compound, symmetry, theory, calculated widest gap near the Fermi level [eV], calculated gap between filled and empty levels [eV], measured
BiO3Y, R3c, MGGAC, 3.799, 3.799, "BiO3Y (defective fluorite-type cubic, Fm-3m): smallest direct gap 3.6 eV (film, spectroscopic ellipsometry and optical transmission)"